Computed values

We ran r2SCAN meta-GGA on Cu2AlSe2S in Cc, No. 9 and found that its B0 is 76 GPa.

When Rb3Na2NpF9 in P-3m1, No. 164 is calculated with r2SCAN+U, the volume per atom is 17.9 A^3/atom.

In the lab, Ni2CuAl (alloy, Pm-3m) shows a formation enthalpy of -155.6 kJ/mol (high-temperature direct reaction calorimetry). When Ni2CuAl in I4/mmm is calculated with r2SCAN meta-GGA, the heat of formation is -0.38 eV per atom.

When Ba2PtAs2 in C2/m, No. 12 is calculated with r2SCAN+rVV10, the 5p orbital population per Ba atom (occupied states) is 6.0, the occupied Ba 5p band center relative to the Fermi level is -13.32 eV, the 5d orbital population per Pt atom (occupied states) is 9.2, the occupied Pt 5d band center relative to the Fermi level is -3.05 eV, the 4s orbital population per As atom (occupied states) is 1.8 and the occupied As 4s band center relative to the Fermi level is -10.37 eV.

We ran r2SCAN meta-GGA on HfNi9Sn2 in P4/mmm, No. 123 and found that its N(EF) including spin-orbit coupling is 0.35 per eV per atom.

We ran r2SCAN meta-GGA on Ni4Cu5 in I4/mmm, No. 139 and found that its bare conduction-electron plasma energy Ep is 5.89 eV, its smallest principal value of unscreened ħω_p is 5.84 eV, its −Re(ε)/Im(ε) at a wavelength of 633 nm is 0.58, its solar-weighted absorptance of an optically thick sample is 31 %, its daylight transmittance of a 10 nm film is 26 % and its hyperbolic bandwidth is 0.00 eV.

We ran r2SCAN meta-GGA on LaY2RhAl3Si2 in Amm2, No. 38 and found that its colour parameter L* is 77, its CIELAB a* is -1, its colour coordinate b* is 0.00 and its colour coordinate C* (CIELAB) is 1.

When Ba3Rh2Bi4 in C2/m, No. 12 is calculated with r2SCAN+rVV10, the ε″ (interband, 3 eV) is 10 and the ε″ (interband, 5 eV) is 7.0.

We ran r2SCAN+rVV10 on RaN in C2/m, No. 12 and found that its electron mass parallel to the b-axis is 0.46 m_e, its conduction-band effective mass at 18° from the c axis is 0.75 m_e and its CB effective mass me* at 18° from the a* direction is 2.2 m_e.

We ran r2SCAN meta-GGA on K2Cu2HfSe4 in C2/m, No. 12 and found that its average partial charge on potassium by Bader partitioning is 0.80 e, its average partial charge on copper by Bader partitioning is 0.35 e, its average partial charge on hafnium by Bader partitioning is 2.10 e and its average partial charge on selenium by Bader partitioning is -1.10 e.

We ran r2SCAN meta-GGA on CrCoNi2 in I-4m2, No. 119 and found that its ε″ (interband, 3 eV) is 21 and its ε″ (interband, 5 eV) is 6.1.

We ran r2SCAN meta-GGA on CrMnCoSi in F-43m, No. 216 (remark: metallic, and in good metals electrons carry most of the heat) and found that its Pugh ratio (K/G) is 1.56, its speed of sound (longitudinal) is 6.50 km/s, its shear-wave speed cs is 3.82 km/s, its mean sound speed is 4.23 km/s, its θD is 564 K and its κL,min is 1.6 W/(m K).